{"compound": "MoSeS", "space_group": "C2/m, monoclinic", "system": "ε_biax = -2% in the (100) plane", "method": "GFN1-xTB (tight binding)", "remark": "doubtful: it relaxed to a cell whose proportions differ from the given one's by over 8%", "calculated minimum vertical band gap [eV]": 1.422}
{"compound": "NbBGe₂", "space_group": "P3m1, trigonal", "method": "LDA", "calculated bandgap [eV]": 0.00}
{"compound": "AlB₅P₆", "space_group": "P6̄2m, hexagonal", "method": "PET-OMAD-S (machine-learned potential)", "remark": "doubtful: it includes the strain energy of another functional's geometry", "E_f [eV per atom]": 0.14}
{"compound": "24R-SiC", "method": "PBEsol", "E_f [eV per atom]": -0.27, "experiment": "SiC (3C, F-43m): formation enthalpy = -66.9 kJ/mol (300 K)"}
{"compound": "CuNbO₃", "space_group": "R3̄c, rhombohedral", "method": "PBE", "shear modulus (VRH average) [GPa]": 47.17, "modulus of elasticity (Hill average) [GPa]": 131.5, "elastic stiffness c11 [GPa]": 313.4, "elastic stiffness c12 [GPa]": 181.6, "elastic stiffness c13 [GPa]": 154.6, "elastic stiffness c33 [GPa]": 258.6}
{"compound": "Ti₄FeIr₂Co", "space_group": "R3̄m, rhombohedral", "method": "MACE-MPA-0 (machine-learned potential)", "softest optical mode frequency at q = 0 (negative if unstable) [cm-1]": 88.84}
{"compound": "anatase-type SnO₂", "space_group": "I4₁/amd, tetragonal", "method": "PBE", "remark": "without LO-TO splitting", "highest-frequency Γ mode without LO–TO splitting [cm-1]": 704, "experiment": "SnO2 (rutile, P42/mnm): highest zone-centre phonon = 779.5 cm⁻¹ (powder, 80 K, Raman spectroscopy)"}
{"compound": "Mg6GeZnSe8", "space_group": "C2/m", "method": "HSE06@PBE", "calculated bandgap [eV]": 1.23}
{"compound": "ZrSi₇C₈", "space_group": "Pm, monoclinic", "method": "PET-OMAD-S (machine-learned potential)", "shear modulus (VRH average) [GPa]": 117.5, "modulus of elasticity (Hill average) [GPa]": 294.0, "Poisson's ratio from the Hill-averaged bulk and shear moduli": 0.251, "v_L (polycrystal) [km s⁻¹]": 9.899, "v_t (polycrystal) [km s⁻¹]": 5.709, "Θ_D (elastic) [K]": 847.3}
{"compound": "simple cubic Sb", "method": "r²SCAN+D3(BJ)", "mean atomic volume [Å³ per atom]": 28.7, "experiment": "volume = 31.55 Å³/atom (diffraction)"}
{"compound": "TaNb₂VO₁₀", "space_group": "Pm, monoclinic", "method": "r2SCAN", "remark": "doubtful", "mean distance to the closest neighbouring atom [angstrom]": 1.824}
{"compound": "NbMo₂", "space_group": "P3̄m1, trigonal", "system": "ε_biax = +1.2% in the (0001) plane", "method": "WC", "remark": "doubtful", "Fermi velocity averaged over the Fermi surface [10⁵ m/s]": 7.285}
{"compound": "AgCuO₂", "space_group": "C2/m, monoclinic", "method": "PBE+rVV10L", "mean atomic volume [Å³ per atom]": 12.3, "experiment": "AgCuO2 (R-3m): volume = 12.39 Å³/atom (diffraction)"}
{"compound": "W₂CoNi", "space_group": "P4/mmm, tetragonal", "method": "revPBE", "remark": "not the ground state; doubtful", "Fermi velocity averaged over the Fermi surface [10⁵ m/s]": 2.860}
{"compound": "Ga₃PBiSb", "space_group": "Imm2, orthorhombic", "method": "PET-OMat-S (machine-learned potential)", "remark": "without LO-TO splitting", "highest-frequency Γ mode without LO–TO splitting [cm-1]": 290}
{"compound": "paraelectric LiNbO3", "space_group": "R-3c", "system": "at 12 GPa", "method": "PBE", "electron band mass [mₑ]": 0.60}